We ran r2SCAN on intermetallic Pt2Al3 in P-3m1, #164 (-2% uniaxial strain along [11-20]) and found that its volume is 15.8 Å³/atom. When intermetallic La4Pd3Rh in P-1, #2 (+2% biaxial strain in the (001) plane) is calculated with HISS, the volume is 25.9 Å³/atom. When InGeP in P3m1, #156 is calculated with SG4, the volume is 24.4 Å³/atom. We ran PET-OMAD-S (machine-learned potential) on ordered NaInAs0.75P0.25 in P1, #1 and found that its volume is 26.1 Å³/atom. When PbO in Fm-3m is calculated with LAK, the volume is 18.8 Å³/atom. When PbO (P4/nmm) is measured, the volume is 19.83 Å³/atom (295 K, diffraction). We ran rev-vdW-DF2 on HfO3 (hafnium oxide) in Cmcm, #63 and found that its volume is 11.7 Å³/atom. When intermetallic La2Zn5Al3 in P-4m2, #115 is calculated with r2SCAN+SOC, the volume is 19.9 Å³/atom. We ran PET-MAD-S 1.6 (machine-learned potential) on stannite ZnCu2SiTe4 in I-42m, #121 (-1.5% uniaxial strain along [110]) and found that its volume is 26.5 Å³/atom. We ran HSE03 on Ni4La2Sb2CN in C2/m, #12 (+1.5% uniaxial strain along [010]) and found that its volume is 16.5 Å³/atom. We ran AM05 on Mg2LaSi2 (magnesium lanthanum silicide) in P4/mmm, #123 and found that its volume is 21.1 Å³/atom. We ran PBEsol on CdAlBr5 (cadmium aluminum bromide) in Immm, #71 and found that its volume is 29.7 Å³/atom. When Ti6Al2O (titanium aluminum oxide) in P-3m1, #164 (at 6 GPa) is calculated with vdW-DF-cx, the volume is 14.3 Å³/atom. We ran SevenNet-0 (machine-learned potential) on AgSn2Se3 (silver tin selenide) in Immm, #71 (+1% biaxial strain in the (001) plane) and found that its volume is 25.4 Å³/atom. We ran HSE06 on VAg3S3Te in R3m, #160 and found that its volume is 28.8 Å³/atom. We ran PBEsol on Ce2O2Cl5 in Cmmm and found that its volume is 26.2 Å³/atom. We ran HSE06+D3 on Br3F in Cmc21, #36 and found that its volume is 31.4 Å³/atom.